K3Al2As3 [P21/m] by r2SCAN+rVV10 → volume per atom 27.2 Å^3/atom; vs experiment: volume = 27.73 Å³/atom (293 K, diffraction)
Pr₂Ni₃Ga intermetallic [R3̄m] by GGA-PBEsol → density 8.66 g/cm^3, energy above the convex hull of competing phases 85 meV/atom, DOS at EF 0.93 per eV per atom
K2ZnGeSe4 [I-42m] by r²SCAN → magnetization M 0.00 μB/atom
hafnium rhodium germanide (HfRhGe) [P6̄2m] by r²SCAN → formation energy -0.93 eV per atom
SrGa₂Se₄O₁₂ [P1̄], start: r²SCAN by G0W0 from r2SCAN → smallest direct energy gap from single-shot GW with r²SCAN orbitals and eigenvalues 6.98 eV, energy difference between the lowest direct and fundamental quasiparticle gaps (G₀W₀, r²SCAN starting point) 0.03 eV
Cu2AlBS4 [I-4], (103) surface by r2SCAN+rVV10 → E_surf 0.85 J/m^2
magnesium orthogermanate [Pnma] by NEVPT2 → Ni²⁺ ³A_2 → ³T_2 transition energy 1.077 eV, Ni²⁺ ³T_1(F) absorption band energy 1.83 eV, Ni²⁺ ³A_2 → ³T_1(P) transition energy 3.41 eV
zirconium titanium nitride (Zr₂TiN₃) [Immm] by GGA-PBEsol → formation energy -1.88 eV per atom
CaPtCu₄ intermetallic [P6̄m2], neutral Ca monovacancy by r2SCAN with the RPA's correction → RPA-corrected E_f(V_Ca) 3.42 eV
LiCo2Ni5 [Fmm2] by r²SCAN → mean E_vac for a set of vacancies 1.57 eV
indium tin selenide (In₄SnSe₄) [Pa3̄] by r²SCAN → shear modulus 16 GPa, modulus of elasticity 40 GPa
AgPb₄ intermetallic [Ccce] by r²SCAN → density 10.68 g/cm^3, energy above the convex hull of competing phases 52 meV/atom, cohesive energy 2.78 eV per atom, DOS at EF 0.49 per eV per atom
LaAsTe [Pnma], Cl in an interstitial position by a hydrogen-like model (on r2SCAN's band mass) (remark: a hydrogen-like estimate) → donor CTL below the CB minimum 0.01 eV, distance of the deepest charge transition level from the closer band edge 0.01 eV
sodium gallium germanide (Na₅GaGe₂) [P2₁/m] by HSE → calculated Eg^dir 0.99 eV, calculated electronic band gap Eg with SOC included 0.38 eV
HfTaRe intermetallic [Imma], (121) face by RPBE → ΔE_O (RPBE) -3.262 eV
AgMgGaTe3 [C2221] by G0W0 from r2SCAN (with r2SCAN's spin-orbit coupling added) → minimum vertical band gap from one-shot GW with spin-orbit coupling 1.77 eV, calculated offset of the smallest direct gap above the band gap in G0W0 with SOC 0.00 eV
delta′-strontium metasilicate by r2SCAN+rVV10 → magnetization M 0.00 μB/atom
scandium tin telluride (Sc₂SnTe₄) [C2/m] by r2SCAN+rVV10 → incompressibility 39 GPa
Ba₃IrC₃N₃ [P6₃/m] by HSE → calculated Eg^dir 1.75 eV, calculated electronic band gap Eg with SOC included 1.18 eV, density 5.29 g/cm^3, energy above the convex hull of competing phases -109 meV/atom
yavapaiite-type BaGeP₂O₈ by r2SCAN+U ΔSCF, scaled to measurement → est. first 4f-to-5d transition energy of Ce(III) in absorption 4.09 eV
strontium lanthanum scandium oxide (SrLa₂Sc₂O₇) [I4/mmm] by r2SCAN+U, at the ground state's structure → estimated EC − E_5d(Ce³⁺) -0.36 eV
orthorhombic silicon diarsenide by r2SCAN+D4 → exfoliation energy normalised by in-plane area 17.3 meV/Å², single-layer E_vac − E_VBM (E_vac − EF for a metal) 5.529 eV, net magnetic moment per unit area of a freestanding monolayer 0 μB per nm², calculated ΔE (lowest direct gap − fundamental gap, free-standing 1L) 0.00 eV, calculated bandgap difference ΔEg (isolated layer minus bulk crystal) 0.50 eV
α-aluminum orthophosphate by r2SCAN+rVV10 → magnetization M 0.00 μB/atom
LaGa₆ intermetallic [P4/nbm] by r2SCAN+rVV10 → density 6.60 g/cm^3, energy above the convex hull of competing phases 14 meV/atom, cohesive energy 3.62 eV per atom, DOS at EF 0.16 per eV per atom
Sb4TeS2 [R-3m], (10-14) surface by r2SCAN+D4 (remark: perhaps lowered by a distortion) → E_surf 0.37 J/m^2
mercury indium telluride (HgIn₄Te₃) [P4̄3m], (221) face by r2SCAN+rVV10 → E_surf 0.36 J/m^2
scheelite SrWO4 [I41/a] by r2SCAN+U, of the electrons alone, at long wavelengths → double refraction 0.008, refraction index 1.829; vs experiment: refractive index = 1.8618 (at 589 nm, in the basal plane)
scandium silicide (Sc₃Si₂) [P4/mbm] by r²SCAN → calculated VBM–CBM gap 0.00 eV
calcium copper fluoride (CaCuF₄) [I4/mcm] by r2SCAN+U → density 4.00 g/cm^3, energy above the convex hull of competing phases -13 meV/atom
DyCoCd intermetallic [Cmcm], (150) face by r²SCAN → workfunction 3.66 eV
Pb7In16HfO40 [Fmm2] by HSE → calculated electronic band gap Eg with SOC included 1.82 eV
Sc₂CoAl₈ intermetallic [P4/mmm] by r²SCAN → density 3.37 g/cm^3, energy above the convex hull of competing phases 0 meV/atom, cohesive energy 4.25 eV per atom, DOS at EF 0.32 per eV per atom